DFT results

Task: estimate the SevenNet-0 (machine-learned potential) result for Ga3AlSb2As2 (space group Cm, #8).
Answer: average volume per atom 26.6 Å³/atom

Task: estimate the DFT (PBE) result for NiAs-type NbS (space group P63/mmc).
Answer: average volume per atom 16.0 Å³/atom
Experimentally, it has a volume of 15.42 Å³/atom (diffraction).

Task: estimate the DFT (r2SCAN) result for TaP (space group I41md).
Answer: average volume per atom 15.8 Å³/atom

Task: estimate the DFT (r2SCAN) result for Ga2PAs (space group P3m1, #156) (P3m1 ordering, 33% unlike pairs).
Answer: average volume per atom 21.5 Å³/atom

Q: What does DFT (PBE) give for TiMoN2 (space group P-6m2, #187)?
A: The average volume per atom is 9.9 Å³/atom.

Q: What does PET-OMat-S (machine-learned potential) give for Ti3W2VN6 (space group Amm2, #38)?
A: The average volume per atom is 9.6 Å³/atom.

Q: What does PBE+D3 give for 4H-tin disulfide (space group P6_3mc, #186) (-0.8% isotropic strain within the (0001) plane)?
A: The average volume per atom is 23.1 Å³/atom.

Task: estimate the Stillinger-Weber (force field) result for CdHgZn2S4 (space group P3m1, #156) (P3m1 ordering, 10% unlike pairs).
Answer: average volume per atom 22.2 Å³/atom

Task: estimate the MACE-MPA-0 (machine-learned potential) result for AuCrS2 (space group R3m).
Answer: average volume per atom 18.5 Å³/atom
As measured, it has a volume of 18.78 Å³/atom (diffraction).

Q: What does PBE+D3(BJ) give for W3MoS7Se (space group P3m1, #156) (+2% isotropic strain within the (0001) plane)?
A: The average volume per atom is 18.3 Å³/atom.

Q: What does SevenNet-0 (machine-learned potential) give for CoNi3Al4 (space group Im-3m, #229) (-1% isotropic strain within the (001) plane)?
A: The average volume per atom is 11.9 Å³/atom.

Task: estimate the PET-MAD-S 1.6 (machine-learned potential) result for Cs2LiLaCl6 (CLLC) (space group P4/mmm, #123).
Answer: average volume per atom 31.5 Å³/atom

Task: estimate the MACE-MPA-0 (machine-learned potential) result for Sc2InGa3N6 (space group Cm, #8).
Answer: average volume per atom 11.5 Å³/atom

Q: What does SevenNet-l3i5 (machine-learned potential) give for CdSnSi2O6 (space group C2/c)?
A: The average volume per atom is 13.4 Å³/atom.

Task: estimate the DFT (PBEsol) result for PdSe (space group P42/mmc).
Answer: average volume per atom 21.4 Å³/atom
In experiments on PdSe (P42/mbc), the volume is 19.50 Å³/atom (153 K, diffraction).

Task: estimate the DFT (PBEsol) result for AuBiSn2O6 (space group Pmm2, #25).
Answer: average volume per atom 14.4 Å³/atom

Q: What does EAM (force field) give for Mg2Pd (space group P6_222, #180) (remark: doubtful: it relaxed to a cell whose proportions differ from the given one's by over 8%)?
A: The average volume per atom is 20.5 Å³/atom.

Q: What does PET-MAD-S 1.6 (machine-learned potential) give for Ga5AlAs6 (space group R3, #146) (+3.6% isotropic strain within the (0001) plane)?
A: The average volume per atom is 24.2 Å³/atom.

Task: estimate the DFT (LDA) result for Si (silicon).
Answer: average volume per atom 19.6 Å³/atom
As measured, it has a volume of 20.02 Å³/atom (300 K, diffraction).

Task: estimate the SevenNet-l3i5 (machine-learned potential) result for HfV2O6 (space group C222, #21).
Answer: average volume per atom 21.1 Å³/atom

Q: What does PET-OMat-S (machine-learned potential) give for Au2Ga2SeTe3 (space group Fmm2, #42)?
A: The average volume per atom is 44.5 Å³/atom.

Q: What does PET-OMat-S (machine-learned potential) give for Pb2P2S7 (space group C2, #5) (-0.5% uniaxial strain parallel to [001]) (remark: doubtful: it relaxed to a cell whose proportions differ from the given one's by over 8%)?
A: The average volume per atom is 27.6 Å³/atom.

Q: What does DFT (PBEsol) give for Mg3ZnF8 (space group C2/m, #12)?
A: The average volume per atom is 11.1 Å³/atom.

Task: estimate the CHGNet 0.3.0+D3(BJ) (machine-learned potential) result for Sc2InN3 (space group P-3m1, #164).
Answer: average volume per atom 11.6 Å³/atom

Task: estimate the DFT (r2SCAN) result for Zn2SeTe (space group R3m, #160).
Answer: average volume per atom 25.6 Å³/atom

Q: What does RPBE give for rock-salt indium antimonide (space group Fm-3m, #225)?
A: The average volume per atom is 29.8 Å³/atom.
Experimentally, InSb (F-43m) has a volume of 34.12 Å³/atom (diffraction).

Task: estimate the SevenNet-0 (machine-learned potential) result for α-sodium hydroxide (space group Cmcm, #63) (at 1.5 GPa).
Answer: average volume per atom 10.7 Å³/atom
Experimentally, NaOH (P21/m) at ambient pressure has a volume of 10.98 Å³/atom (diffraction).

Task: estimate the PET-MAD-S 1.6+D3(BJ) (machine-learned potential) result for InGaPAs (space group Pm, #6) (+1.2% isotropic strain within the (100) plane).
Answer: average volume per atom 24.0 Å³/atom

Q: What does DFT (PBE) give for Pb2TeS (space group P4/mmm, #123) (at 1 GPa)?
A: The average volume per atom is 31.1 Å³/atom.

Q: What does EAM (force field) give for Ta (tantalum) (space group Im-3m, #229)?
A: The average volume per atom is 18.0 Å³/atom.
In the lab, Ta (Im-3m) shows a volume of 18.06 Å³/atom (diffraction).

Task: estimate the MACE-MPA-0 (machine-learned potential) result for CrMnV2O8 (space group C2/m).
Answer: average volume per atom 12.6 Å³/atom

Q: What does PBE+D3(BJ) give for TiMoSSe3 (space group P3m1, #156) (-2% isotropic strain within the (0001) plane)?
A: The average volume per atom is 19.1 Å³/atom.